Computed values

monoclinic SnCd3Pt3Sb (Pm), biaxial ε∥ = +1%, (100) plane by PET-OMat-S (machine-learned potential) → volume per atom 21.3 Å3/atom
AuCdSb (F-43m) by DFT-LDA → theoretical band gap 0.00 eV
tetragonal TaYO4 (P-4m2) by BLYP → theoretical direct band gap 2.784 eV [expt.: TaYO4 (C2/c): band gap = 5.0 eV (transmittance)]
trigonal ordered Cd0.5Mg0.5S0.5Se0.5 (P3m1) by r2SCAN meta-GGA → volume per atom 25.7 Å3/atom
AlBP2 (R3m) by r2SCAN meta-GGA → ΘD (elastic) 719.3 K
tetragonal TeMoO6 (P4/mmm), at 7.5 gigapascals by PET-OMat-S (machine-learned potential) → volume per atom 13.4 Å3/atom
cubic TiSnO3 by DFT-LDA → Hill-averaged shear modulus GH 98.24 GPa, E_VRH 254.1 GPa, elastic stiffness c11 348.7 GPa, elastic stiffness c12 133.2 GPa, elastic stiffness c44 92.37 GPa
trigonal CuLi2N (P3m1) by GGA-PBEsol → cell length a 3.625 Å, lattice parameter c 7.510 Å, density 3.553 g cm⁻³, nearest-neighbor distance averaged over all atoms 1.991 Å, shortest Li–neighbor distance in the first coordination shell 1.889 Å, largest Li–ligand distance in the first coordination shell 2.480 Å
trigonal TlKBr2 (P-3m1) by GGA-PBE → B0 15 GPa
orthorhombic Cr4FeMgO8 (Imm2), uniaxial ε_[100] = +1.5%, ε⊥ = 0 by GGA-PBE → theoretical band gap 0.00 eV
trigonal AlGaInSb3 (P3m1) by PET-MAD-S 1.6 (machine-learned potential) → Hill-averaged shear modulus GH 24.33 GPa, E_VRH 62.15 GPa, elastic stiffness c11 83.03 GPa, elastic stiffness c12 29.91 GPa, elastic stiffness c13 25.00 GPa, elastic stiffness c33 92.11 GPa
GeSnO4 (P-3m1), at 2 GPa by GGA-PBE → cell length a 5.866 Å, lattice parameter c 9.939 Å, density 2.863 g cm⁻³, nearest-neighbor distance averaged over all atoms 1.805 Å, Sn-site bond length averaged over the 4 nearest neighbours 1.886 Å
triclinic WCuO4 by r2SCAN meta-GGA → volume per atom 11.1 Å3/atom [expt.: volume = 11.02 Å³/atom (diffraction)]
orthorhombic ordered InP0.125As0.75Sb0.125 (Pmm2) by PET-OMAD-S (machine-learned potential) → lowest zone-center optical phonon frequency (negative if imaginary) 43.94 cm^-1
orthorhombic VRb2PAs (Immm) by GGA-PBE → magnetic moment 0.40 μB/atom
tetragonal SnZrPb2O6 (P4/mmm) by SevenNet-0 (machine-learned potential) → elastic stiffness c44 61.42 GPa
rhombohedral KNbO3 (R3m), +1% uniaxial strain along [11-20], other dimensions held by GGA-PBE → total energy per atom referenced to zero strain 0.627 meV atom⁻¹, tension-positive uniaxial stress 1.843 GPa
AuCu2Ti (F-43m) by GGA-PBE → E_form -0.16 eV atom⁻¹
rhombohedral AgMg (R-3m) by PBEsol+SOC (remark: doubtful) → mean magnitude of the group velocity on the Fermi surface 10.66 10⁵ m/s
zinc-blende HgSe (F-43m), +2.4% biaxial strain in the (001) plane, other dimensions held by r2SCAN meta-GGA → total energy per atom referenced to zero strain 10.27 meV atom⁻¹, average in-plane stress (tensile positive) 2.226 GPa
tetragonal ordered Sr0.5Ca0.5TiO3 (I-42m), biaxial ε∥ = -3.6%, (001) plane by GGA-PBEsol → volume per atom 10.9 Å3/atom
monoclinic Ge2Ga2Te5 (Cm) by optB88-vdW → volume per atom 29.8 Å3/atom
rhombohedral InAlO3 (R3c), under uniaxial strain of -4.5% in the [11-20] direction by DFT-LDA → lowest zone-center optical phonon frequency (negative if imaginary) 150.7 cm^-1
Y2HfGeO7 (Cm), +1.6% uniaxial strain along [010], other dimensions held by mBJ → theoretical band gap 6.57 eV
tetragonal AlScBiLaO6 (I-4) by GGA-PBEsol → cell length a 5.481 Å, lattice parameter c 7.849 Å, density 7.266 g cm⁻³, nearest-neighbor distance averaged over all atoms 2.025 Å
trigonal ReW2O9 (P-3m1), biaxial ε∥ = +1.6%, (0001) plane by GGA-PBEsol → volume per atom 13.8 Å3/atom
tetragonal Ni9NdSi2 (I4_1/amd) by GGA-PBE → E_form -0.47 eV atom⁻¹
tetragonal AlIrRuTi (P4mm), under uniaxial strain of -1% in the [110] direction by r2SCAN meta-GGA (remark: without LO-TO splitting) → highest phonon wavenumber at q = 0 (without LO–TO splitting) 412 cm^-1
tetragonal ordered InAs0.5P0.5 (P-4m2) by r2SCAN meta-GGA → volume per atom 21.8 Å3/atom
monoclinic MnPS3 (C2/m) by SCAN (remark: not the ground state) → magnetic moment 1.00 μB/atom
argutite (GeO2), under uniaxial strain of +0.8% in the [100] direction by GGA-PBE (remark: without LO-TO splitting) → highest phonon wavenumber at q = 0 (without LO–TO splitting) 782 cm^-1 [expt.: unstrained GeO2 (rutile, P42/mnm): highest zone-centre phonon = 870 cm⁻¹ (single crystal, nonpolarized backscattering Raman)]
beta-Fe2PO5, biaxial ε∥ = -1%, (001) plane by MACE-MPA-0 (machine-learned potential) → volume per atom 11.5 Å3/atom [expt.: unstrained Fe2PO5 (I41/amd): volume = 11.13 Å³/atom (17 K, diffraction)]